Computed values

We ran MACE-MPA-0 (machine-learned potential) on monoclinic YLuSi2O7 in C2/c, no. 15 and found that its formation enthalpy is -3.42 eV per atom.
When hexagonal AuAg3In2 in P-6m2, no. 187 is calculated with WC (remark: doubtful: it includes the strain energy of another functional's geometry), the formation enthalpy is -0.09 eV per atom.
When Hf2SnSe6 in Immm is calculated with SevenNet-0 (machine-learned potential) (remark: doubtful: it relaxed to a cell whose proportions differ from the given one's by over 8%), the formation enthalpy is -0.87 eV per atom.
When trigonal HfTiS4 in P3m1, no. 156 is calculated with PET-OMat-S+D3(BJ) (machine-learned potential), the formation enthalpy is -1.53 eV per atom.
When In3SbP2 in Cc is calculated with MACE-MPA-0+D3(BJ) (machine-learned potential), the formation enthalpy is -0.12 eV per atom.
When TaW2ReS8 in P2/m is calculated with LDA (remark: doubtful: it includes the strain energy of another functional's geometry), the formation enthalpy is -0.77 eV per atom.
When cubic ScZrPt4 in F-43m, no. 216 is calculated with PET-OMat-S (machine-learned potential), the formation enthalpy is -0.90 eV per atom.
When trigonal Pt2Se3Te in P3m1, no. 156 is calculated with PBE+D3(BJ), the formation enthalpy is -0.37 eV per atom.
When β1-K2ThF6 is calculated with LDA, the formation enthalpy is -3.86 eV per atom.
When orthorhombic MnCu7As4 in Amm2, no. 38 is calculated with SevenNet-l3i5 (machine-learned potential), the formation enthalpy is 0.00 eV per atom.
We ran PBE+U on Co3ZnCr2O8 in C2 and found that its formation enthalpy is -1.61 eV per atom.
When tetragonal Au3Se2 in P-42_1m, no. 113 is calculated with AM05 (remark: doubtful: it includes the strain energy of another functional's geometry), the formation enthalpy is 0.15 eV per atom.
We ran MACE-MPA-0 (machine-learned potential) on cubic NbO2 in Fm-3m, no. 225 and found that its formation enthalpy is -2.42 eV per atom. Experimentally, NbO2 (I41/a) has a formation enthalpy of -796 kJ/mol (298 K, thermochemical tables).
We ran PBE on orthorhombic Ta2S5 in Pbam, no. 55 and found that its formation enthalpy is -0.67 eV per atom.
When rhombohedral ZnIn5 in R32, no. 155 is calculated with optB88-vdW, the formation enthalpy is 0.07 eV per atom.
When tetragonal WVSi in I4mm, no. 107 is calculated with revPBE (remark: doubtful: it includes the strain energy of another functional's geometry), the formation enthalpy is -0.19 eV per atom.